Computed values

| crystal | space group | case | lab value | method | remark | result |
|---|---|---|---|---|---|---|
| ZrHf3O8 | Immm | - | - | LAK | doubtful: it includes the strain energy of another functional's geometry | ΔH_f -3.90 eV atom⁻¹ |
| rhombohedral aluminium carbide | - | +1.5% biaxial strain in the (11-20) plane | - | DFT-PBE | - | E(ε) − E(0) 5.606 meV atom⁻¹; mean in-plane normal stress in the tension-positive convention 5.065 GPa |
| In2YAlN4 | Cm | - | - | revPBE | doubtful: it includes the strain energy of another functional's geometry | ΔH_f -0.44 eV atom⁻¹ |
| iridium monosilicide (IrSi) | P213 | - | - | PET-MAD-S 1.6 (machine-learned potential) | - | longitudinal acoustic velocity (polycrystalline average) 4.813 km/s; aggregate shear-wave velocity V_S 2.390 km/s; Debye temperature from elastic constants 336.8 K |
| MgZr2O5 | Cmcm | +1.5% biaxial strain in the (001) plane, other dimensions held | - | HSE06@PBE | - | calculated minimum direct band gap 6.458 eV |
| ThHg2 | P63/mmc | -2.4% biaxial strain in the (10-10) plane | - | DFT-PBEsol | - | calculated E_gap 0.00 eV |
| La5In3 | P63/mcm | - | - | PET-MAD-S 1.6 (machine-learned potential) | - | lowest optical-branch frequency at the BZ center (negative for an imaginary mode) -32.73 cm-1 |
| InYO3 | P3m1 | - | - | DFT-r2SCAN | doubtful: it includes the strain energy of another functional's geometry | ΔH_f -2.74 eV atom⁻¹ |
| GaAlS3 | R-3 | - | - | DFT (LDA) | - | lowest optical-branch frequency at the BZ center (negative for an imaginary mode) 86.67 cm-1 |
| titanium(IV) sulfide (TiS2) | P-3m1 | - | formation enthalpy -407 kJ/mol, or -1.406 eV/atom (powder, thermochemical tables of Kubaschewski et al.) | PBE+D3(BJ) | - | ΔH_f -1.43 eV atom⁻¹ |
| MoVS4 | - | sheet, +1% uniaxial strain in its plane, at right angles to a shortest lattice vector | - | vdW-DF | - | density of states within about 0.2 eV of the Fermi energy 0.565 states/eV per atom; E(ε) − E(0) 0.949 meV atom⁻¹; in-plane uniaxial stress (+ tensile, − compressive) 0.944 N/m |
| VMn | Pm-3m | - | - | PET-OMat-S (machine-learned potential) | - | longitudinal acoustic velocity (polycrystalline average) 7.114 km/s; aggregate shear-wave velocity V_S 3.942 km/s; Debye temperature from elastic constants 573.5 K |